Computed values

RbPSe6 (space group Pca2_1)
functional: DFT-r2SCAN
length of lattice vector a: 12.009 Å
b: 6.982 Å
lattice constant c: 11.680 Å
expt.: a = 11.776, b = 6.858, c = 11.46 Å (293 K, diffraction, on the paper's own axes)

MgAgAs-type hafnium nickel tin
functional: r2SCAN0
length of lattice vector a: 6.048 Å
expt.: a = 6.076 Å (laboratory powder XRD)

BaMn2Sb2 (space group I4/mmm)
functional: PBE+D3
remark: D3 may have made this false
length of lattice vector a: 4.320 Å
lattice constant c: 13.944 Å
expt.: a = 4.397, c = 14.33 Å (tetragonal ThCr2Si2-type, single crystal, 300 K, single-crystal XRD)

CsOH (cesium hydroxide) (space group Cmc2_1)
functional: r2SCAN+D4
length of lattice vector a: 4.316 Å
b: 11.379 Å
lattice constant c: 4.474 Å

1T-nickel ditelluride (space group P-3m1)
functional: optB88-vdW
length of lattice vector a: 3.896 Å
lattice constant c: 5.336 Å
expt.: a = 3.869, c = 5.308 Å (melonite, cadmium iodide type)

cubic gallium nitride
functional: vdW-DF-cx
length of lattice vector a: 4.513 Å
expt.: a = 4.5 Å (zincblende, 298 K)

Rh (rhodium) (space group Fm-3m)
functional: rev-vdW-DF2
length of lattice vector a: 3.809 Å
expt.: a = 3.804 Å (fcc, 298 K)

orthorhombic palladium disulfide (space group Pbca)
functional: BLYP
remark: it relaxed far from the starting structure
length of lattice vector a: 5.600 Å
b: 5.692 Å
lattice constant c: 15.832 Å
expt.: a = 5.46, b = 5.541, c = 7.531 Å (powder, on the paper's own axes)

L12 Pt3Cr (space group Pm-3m)
functional: revPBE+D3
length of lattice vector a: 3.853 Å
expt.: a = 3.874 Å (quoted Cr-Cr distance along the cube edge)

DyVO4 (dysprosium vanadate) (space group I4_1/amd)
functional: vdW-DF-cx
length of lattice vector a: 7.121 Å
lattice constant c: 6.257 Å
expt.: a = 7.135, c = 6.288 Å (diffraction)

D03 GaFe3
functional: r2SCAN+D4
length of lattice vector a: 5.775 Å
expt.: a = 5.812 Å

TlBiS2 (space group R-3m)
functional: RPBE
length of lattice vector a: 4.209 Å
lattice constant c: 22.864 Å
expt.: a = 4.1, c = 21.9 Å (x-ray diffraction)